1. ZrB12 in Fm-3m: BEEF-vdW C33 436 GPa, C44 255 GPa, C66 255 GPa [observed: C44 = 265 GPa (low-temperature measurement)]
2. rock-salt SmTe in Fm-3m, 4f electrons in the valence: r2SCAN+U C33 89.7 GPa, C44 16.7 GPa, C66 16.7 GPa
3. titanium nitride (TiN): r2SCAN+rVV10 C33 638 GPa, C44 180 GPa, C66 180 GPa [observed: C44 = 163 GPa (cubic)]
4. rhombohedral B4C in R-3m, no. 166: DFT-PBE C33 522 GPa, C44 144 GPa, C66 192 GPa
5. Mn2SiO4 in Pnma: MS2 C33 244 GPa, C44 46.5 GPa, C66 37.9 GPa
6. Be3Mn4Si3O12S in P-43n: PBE+U C33 160 GPa, C44 52.4 GPa, C66 52.4 GPa
7. K2Hg(CN)4 in Fd-3m: r2SCAN0 C33 23.0 GPa, C44 2.5 GPa, C66 2.5 GPa
8. marcasite-type FeSe2 in Pnnm, no. 58: PBE0 C33 215 GPa, C44 75.5 GPa, C66 117 GPa
9. tetragonal AgGaS2: r2SCAN+D3 C33 80.8 GPa, C44 21.0 GPa, C66 33.0 GPa [observed: C33 = 75.1 GPa (chalcopyrite), C44 = 24.1 GPa (tetragonal, single crystal, 298 K), C66 = 31.4 GPa (average of published measurements)]
10. CaIrO3 in Cmcm: DFT (LDA) C33 388 GPa, C44 70.6 GPa, C66 64.4 GPa
11. spinel CdCr2Se4: PBE+U C33 82.6 GPa, C44 31.2 GPa, C66 31.2 GPa
12. Zr2SnC MAX phase: LAK C33 244 GPa, C44 93.9 GPa, C66 81.4 GPa
13. B1 CaSe: DFT-PBEsol C33 118 GPa, C44 27.4 GPa, C66 27.4 GPa
14. cyanospinel K2Cd(CN)4: r2SCAN0 C33 22.4 GPa, C44 2.8 GPa, C66 2.8 GPa
15. zincochromite (ZnCr2O4): PBE0 C33 289 GPa, C44 99.9 GPa, C66 99.9 GPa
16. titanite (CaTiSiO5) in C2/c, no. 15: DFT-HSE06 C33 262 GPa, C44 58.7 GPa, C66 77.2 GPa
17. B2 CsI: DFT-PBE C33 21.2 GPa, C44 4.1 GPa, C66 4.1 GPa [observed: C44 = 6.29 GPa (CsCl type, single crystal, 298 K)]
18. rock salt TaC in Fm-3m, no. 225: r2SCAN+D4 C33 764 GPa, C44 193 GPa, C66 193 GPa [observed: C44 = 190 GPa (B1, single crystal, neutron data)]
19. Au: HSEsol C33 191 GPa, C44 41.3 GPa, C66 41.3 GPa [observed: C44 = 42.2 GPa (fcc)]
20. terbium boride (TbB4) in P4/mbm, no. 127: DFT-PBEsol C33 452 GPa, C44 118 GPa, C66 134 GPa
21. rhombohedral Sb2Te3: vdW-DF2 C33 21.0 GPa, C44 10.3 GPa, C66 20.0 GPa
22. beta1-Ni3Si: revPBE+D3 C33 358 GPa, C44 164 GPa, C66 164 GPa
23. hcp Tl: r2SCAN+D4 C33 55.4 GPa, C44 8.0 GPa, C66 3.5 GPa [observed: C33 = 54.9 GPa (α-Tl, hcp), C44 = 7.3 GPa (hexagonal, single crystal, 298 K, adiabatic), C66 = 2.7 GPa (hexagonal, single crystal, 298 K)]
24. cubic Lu2O3: revPBE+D3 C33 228 GPa, C44 75.9 GPa, C66 75.9 GPa